formula, symmetry, case, theory, remark, result, measured
GaAl4P2As3, "R3m, No. 160", -, PBEsol, -, calculated smallest valence-to-conduction band gap at the same k-point 1.497 eV, -
In4N3As, P3m1, "(11-20) surface, 5.5 Å film", HSE06, -, calculated smallest valence-to-conduction band gap at the same k-point 1.124 eV, -
NaBeSb, P63/mmc, "(11-20) surface, 4.1 Å film", HSE06, -, calculated smallest valence-to-conduction band gap at the same k-point 2.244 eV, -
Ba2NH (11-20), "P-3m1, No. 164", t_film = 9.6 Å, r2SCAN, -, calculated smallest valence-to-conduction band gap at the same k-point 0.839 eV, -
ZnAlSbTe, R3m, "(11-20) surface, 4.3 Å film", r2SCAN, -, calculated smallest valence-to-conduction band gap at the same k-point 2.284 eV, -
MgCuP (11-20), "P63mc, No. 186", t_film = 5.9 Å, HSE06, "doubtful: the cells may differ in a second way, such as a distortion that only some of them made, so their differences needn't come from the stated change", calculated smallest valence-to-conduction band gap at the same k-point 2.082 eV, -
α-UO3, "P-3m1, No. 164", -, PBEsol, -, calculated smallest valence-to-conduction band gap at the same k-point 1.974 eV, UO3 (P21): band gap 2.17 eV (experimental value quoted from Idriss)
Cu2AlBSe4, I-4, "(100) surface, 13.4 Å film", HISS+SOC, -, calculated smallest valence-to-conduction band gap at the same k-point 1.883 eV, -
Li2BaGeO4 (100), "I-42m, No. 121", t_film = 10.8 Å, HSE06, -, calculated smallest valence-to-conduction band gap at the same k-point 4.541 eV, -
Cd3ZnS3Te (11-20), "P3m1, No. 156", t_film = 6.2 Å, HISS, -, calculated smallest valence-to-conduction band gap at the same k-point 3.002 eV, -
YScCS (11-20), "P63mc, No. 186", t_film = 7.1 Å, HSE06, -, calculated smallest valence-to-conduction band gap at the same k-point 1.774 eV, -
Rb2PdN2O4Cl2 (001), "Cmce, No. 64", t_film = 11.6 Å, HSE06, -, calculated smallest valence-to-conduction band gap at the same k-point 3.792 eV, -
ZrSnS2Se2, Pmn21, "sheet, 3 layers", MS-B86bl, -, calculated smallest valence-to-conduction band gap at the same k-point 0.994 eV, -
CsO3Br, "R3m, No. 160", -, r²SCAN+D4, -, calculated smallest valence-to-conduction band gap at the same k-point 4.543 eV, -
Sb4SSeTe4, "Cm, No. 8", "sheet, 2-layer stack", rev-vdW-DF2, -, calculated smallest valence-to-conduction band gap at the same k-point 0.371 eV, -
ThNAt, P4/nmm, "sheet, 1 layer", HSE06+D3(BJ), -, calculated smallest valence-to-conduction band gap at the same k-point 3.730 eV; reciprocal of the direction-averaged inverse hole effective mass 0.392 m₀, -
Hg2SnSiAs4 (100), "I-4, No. 82", t_film = 15.0 Å, HSE06, -, calculated smallest valence-to-conduction band gap at the same k-point 1.063 eV, -
AgBiSF2, "Cmcm, No. 63", -, WC, -, calculated smallest valence-to-conduction band gap at the same k-point 2.604 eV, -
RbClF, I4/mmm, -, HSE06, -, calculated smallest valence-to-conduction band gap at the same k-point 4.933 eV, -
SrSnS2, P21/m, "(100) surface, 8.4 Å film", r2SCAN, -, calculated smallest valence-to-conduction band gap at the same k-point 1.662 eV, -
Ga3TeSeS, "Cm, No. 8", "sheet, 2-layer stack", PBEsol+D3(BJ), -, calculated smallest valence-to-conduction band gap at the same k-point 1.145 eV, -
ordered Mg0.5Cd0.5S (100), "Pna21, No. 33", t_film = 10.6 Å, HSEsol, -, calculated smallest valence-to-conduction band gap at the same k-point 3.210 eV, -
Ba2N2F (010), "C2/c, No. 15", t_film = 8.2 Å, HSE06, -, calculated smallest valence-to-conduction band gap at the same k-point 0.560 eV, -
Ba4Bi2S (010), "C2/m, No. 12", t_film = 9.6 Å, HSE06, -, calculated smallest valence-to-conduction band gap at the same k-point 0.447 eV, -
K2NaBi (10-10), "P63/mmc, No. 194", t_film = 9.8 Å, HSE06, -, calculated smallest valence-to-conduction band gap at the same k-point 0.270 eV, -
KSnH (100), "Ama2, No. 40", t_film = 11.7 Å, sX-LDA, -, calculated smallest valence-to-conduction band gap at the same k-point 0.581 eV, -
Y2HfO5 (001), "Cmcm, No. 63", t_film = 5.4 Å, r2SCAN, -, calculated smallest valence-to-conduction band gap at the same k-point 3.262 eV, -
ordered Cs0.5K0.5C (010), "Pnma, No. 62", t_film = 5.9 Å, PBEsol, -, calculated smallest valence-to-conduction band gap at the same k-point 2.346 eV, -
ordered Ga0.5Al0.5N (100), "Pna21, No. 33", t_film = 8.2 Å, HSE06, -, calculated smallest valence-to-conduction band gap at the same k-point 3.448 eV, -
CaMgP2Se6, "R3, No. 146", "sheet, 2-layer stack", vdW-DF-cx, -, calculated smallest valence-to-conduction band gap at the same k-point 2.392 eV, -
Cs2Se (010), "Fdd2, No. 43", t_film = 19.2 Å, HISS, -, calculated smallest valence-to-conduction band gap at the same k-point 2.797 eV, -
InAl4P4As (11-20), "R3m, No. 160", t_film = 5.9 Å, HLE16, -, calculated smallest valence-to-conduction band gap at the same k-point 1.175 eV, -